Computed values

| Compound | Symmetry | Case | Functional | Computed band gap E_g [eV] | expt. |
|---|---|---|---|---|---|
| Pd3Ir (100) | I4/mmm | slab thickness = 7.8 Å | vdW-DF-cx | 0.0 | - |
| PbSnGaIn9 | Pmm2 | - | mBEEF | 0.0 | - |
| Zr3SiGe2 | C2/c | - | LDA | 0.0 | - |
| Al5Ni2CoRu2 (110) | P4/mmm | slab thickness = 4.2 Å | PBEsol | 0.0 | - |
| aluminum antimonide (AlSb) | P42/mnm | (100)-oriented surface, slab thickness = 15.0 Å | HSE06 | 0.9 | bulk AlSb (F-43m): band gap 1.6 eV |
| Ti6SnSb2 | P-62m | - | HISS | 0.0 | - |
| CoPdAg2F6 (110) | P-1 | slab thickness = 12.8 Å | HSEsol | 0.5 | - |
| SnZr2 (001) | Pnma | slab thickness = 13.7 Å | HSE06 | 0.0 | - |
| InAg4Au (11-20) | P3m1 | slab thickness = 4.4 Å | HSEsol | 0.0 | - |
| ordered Hf0.5Ti1.5CN | C2/m | - | HISS | 0.0 | - |
| CaScAuTe3 | P21/m | (100) surface, 7.8 Å film | HSE06 | 0.0 | - |
| α-sodium monouranate (100) | - | slab thickness = 8.5 Å | HISS+SOC | 4.1 | - |
| Al3Ca2 (100) | Fdd2 | slab thickness = 10.1 Å | HSE06 | 0.0 | - |
| SnSrBaO4 | Cmc21 | - | HSE06 | 4.4 | - |
| InCaN (110) | P4/nmm | slab thickness = 10.2 Å | HSE06 | 0.0 | - |
| Al2GaPdRh2Hf3 (010) | Amm2 | slab thickness = 12.4 Å | HSE06 | 0.0 | - |